triclinic C₈H₇IO₂Ru [P-1, #2]
functional: GW (G0W0@r²SCAN)
calculated band gap: 4.67 eV

zinc-blende ZnPo
functional: DFT-HSE06
atomic volume: 32.1 Å3/atom
measured: volume = 31.39 Å³/atom (diffraction)

monoclinic V₂La₅O₁₂ [C2/m, #12], collinear AFM, moments changing sign from one (110) plane to the next
functional: DFT-PBEsol
atomic volume: 14.7 Å3/atom

chalcopyrite AgAlS2 [I-42d], +4.5% shear strain between [110] and [001]
functional: GW (G0W0@PBEsol)
calculated min. direct gap: 2.992 eV
measured: unstrained AgAlS2 (chalcopyrite, I-42d): band gap = 3.13 eV

tetragonal Ir₃MnLa₂As₄ [P-4m2, #115]
functional: DFT-HSE06
remark: doubtful: it includes the strain energy of another functional's geometry
formation enthalpy: -1.01 eV/atom

orthorhombic SnK₂As₂ [Ibam, #72]
functional: mBJ
harmonic mean of the directional hole effective masses: 1.750 m_e

tetragonal IrLaSiP [P4/nmm, #129]
functional: DFT-r2SCAN
bulk modulus K: 115 GPa

MgHgZn8Se6Te4 [C2]
functional: SOGGA
CBM effective mass: 0.08 m_e

tetragonal ZnCuLaGe₂ [I-4m2, #119]
functional: DFT-HSE06
atomic volume: 19.0 Å3/atom

tetragonal AgCaCl₄ [I4/mcm, #140]
functional: SevenNet-l3i5 (machine-learned potential)
polycrystalline shear modulus in the Voigt-Reuss-Hill approximation: 10.57 GPa
Young's modulus (Voigt–Reuss–Hill average): 28.80 GPa
C11: 50.77 GPa
C12: 29.89 GPa
C13: 22.47 GPa
C33: 64.48 GPa

monoclinic Al₄In₂PSb₅ [Cm, #8], under biaxial strain of -1.2% in the (001) plane
functional: DFT-PBEsol
strain-induced change in total energy: 3.041 meV/atom
avg. in-plane stress (+ = tension): -1.392 GPa

triclinic C₆H₈B₂O₄ [P-1, #2], +2.4% biaxial (010) strain at constant perpendicular cell length
functional: DFT (LDA)
CBM effective mass: 1.76 m_e

rhombohedral NbLi₇O₆ [R3, #146], under biaxial strain of -1% in the (11-20) plane
functional: DFT (LDA)
strain-induced change in total energy: 0.963 meV/atom
avg. in-plane stress (+ = tension): -1.801 GPa

Co5Pd [P4/mmm], +3% biaxial strain in the (110) plane
functional: DFT-PBEsol
unit-cell edge length a: 2.532 Å
c: 10.70 Å
density: 9.731 g/cc
mean NN distance: 2.431 Å
minimum distance from Pd to its nearest neighbors: 2.532 Å
longest Pd–neighbour distance in the first coordination sphere: 2.700 Å

monoclinic ordered ScTeCl₀.₅Br₀.₅ [Cm, #8]
functional: vdW-DF-cx
CBM effective mass: 1.38 m_e

monoclinic Cr₆C₅ [C2/m, #12]
functional: HISS+SOC
average DOS within approximately ±0.4 eV of the Fermi level: 0.322 states/eV per atom